Calculated properties

crystal  space group  case  theory  remark  result  observed
Ho15Ga29Sb  Cm  (001) surface  r2SCAN  on the Ga2Sb side of (001), next to Ga and Ho  energy of H2's fragments side by side in r2SCAN -0.58 eV  -
orthorhombic TiNbAl2  Amm2, #38  (001) face  r2SCAN  -  surface energy 1.9 J/m2  -
ZrAl8C7  R-3m  -  r2SCAN  -  surface energy of the lowest termination of the easiest face 1.23 J/m²; work function of the lowest termination of the easiest face 4.11 eV  -
orthorhombic ZnBeO2  Pna21, #33  -  an optimally tuned hybrid (PBE-based)  -  tuned share of exact exchange at short range 30.8 %; spread of the Wannier function that it's tuned on 0.94 Å²  -
Mg6Ni13Rh3Si7  R3m  (11-20) surface, no spin  r2SCAN  -  surface energy 1.8 J/m2  -
B2 NiAl  -  -  r2SCAN  -  volume 12 Å³/atom  volume 11.96 Å³/atom (diffraction)
tetragonal RhZnAl2  I4/mmm, #139  -  r2SCAN  -  magnetic moment 0.0 μB/atom  -
NaYP2S6  P21  no spin  r²SCAN+rVV10  -  volume 21 Å³/atom  -
orthorhombic CaInGaO4  Pnma, #62  -  r2SCAN  -  bulk modulus 114 GPa  -
wurtzite GaN  P63mc  (21-30) surface  r2SCAN  -  surface energy 2.0 J/m2  -
rhombohedral SrCu9Al4  R3c, #161  -  r2SCAN  -  magnetic moment 0.0 μB/atom  -
monoclinic Hf2ZrTi2Os5Ir5Al5  C2, #5  -  r2SCAN  -  magnetic moment 0.0 μB/atom  -
orthorhombic CuRuO4  Cmmm, #65  -  r2SCAN  -  largest atomic moment 0.65 μB; magnetisation 0.00 T; size of the spin polarisation at Fermi level 0.00 %; lead of parallel spins over the best other order -33 meV per magnetic atom  -
tetragonal BaIrSi  P4/nmm, #129  -  r2SCAN  -  volume 28 Å³/atom  -
trigonal Cs2Ag  P-3m1, #164  -  r²SCAN+rVV10  -  density 2.91 g/cm³; energy above competing phases 142 meV/atom; cohesive energy 1.43 eV/atom; states at Fermi level 0.70 per eV per atom  -
rhombohedral Sn4As2Se  R-3m, #166  -  r²SCAN+rVV10  -  magnetic moment 0.0 μB/atom  -
Ta8W  I4/mmm  -  r²SCAN+rVV10, Reuss's bound at 300 K  -  Reuss bulk modulus at 300 K by r2SCAN 210.8 GPa  -
monoclinic (NH4)2C4O4  C2/m, #12  -  HSE06  -  computed least direct gap 4.50 eV  -
rhombohedral Sn32GeS7F48  R3, #146  -  optB86b-vdW  -  magnetic moment 0.0 μB/atom  -
NaLi3S2  P21/m  -  HSE06  -  computed band gap 4.7 eV  -
beta-Ga2O3  C2/m  -  HSE06 (on a learned potential's structures, which DFT didn't relax again where its forces were small, with any size correction from that potential's own relaxations, and in HSE06's lattice)  -  migration barrier for interstitial H in all three directions, by HSE06 1.28 eV  -
ZnMo2O4  C2/c  -  r²SCAN+U  -  largest atomic moment 1.68 μB; magnetisation 0.00 T; lead of parallel spins over the best other order -201.1 meV per magnetic atom  -
KNi4O8  R-3m  -  r2SCAN  the magnetic order is undecided  largest atomic moment 0.89 μB; magnetisation 0.07 T; size of the spin polarisation at Fermi level 89 %; lead of parallel spins over the best other order 0.0 meV per magnetic atom  -
tetragonal LiCu2Se2  P-421m, #113  (001) face  r2SCAN  -  surface energy 0.4 J/m2  -
TcZn3In8Sn4P16  P-4m2  (112) surface  r2SCAN  -  work function 4.9 eV  -
monoclinic Na2InGaGe4N8  Pc, #7  (010) face  HSE06, as a correction to r²SCAN+rVV10  -  ionisation energy by HSE06 5.72 eV; electron affinity by HSE06 2.77 eV  -
tetragonal WZnAl2  I4/mmm, #139  -  r2SCAN  -  shear modulus 120 GPa; Young's modulus 290 GPa  -
monoclinic Tc3Si  C2/m, #12  (10-2) face, slab: large  r2SCAN  -  adsorption energy of N by r2SCAN -1.77 eV; adsorption energy of O by r2SCAN -1.31 eV; adsorption energy of N less that of O by r2SCAN -0.46 eV  -
orthorhombic Ni5Ge  Cmme, #67  -  r²SCAN, from the Fermi surface  -  mean plasma frequency 2.55 eV  -
orthorhombic Sr16Ti16O47S  Fmm2, #42  -  r2SCAN  -  magnetic moment 0.0 μB/atom  -
monoclinic Ca(BF4)2  P21/c, #14  -  r²SCAN+U, scaled to measurement  -  energy of Mn²⁺'s emission from r2SCAN+U 2.51 eV  -
MgZr3N4  P63/mmc  -  r2SCAN  -  magnetic moment 0.0 μB/atom  -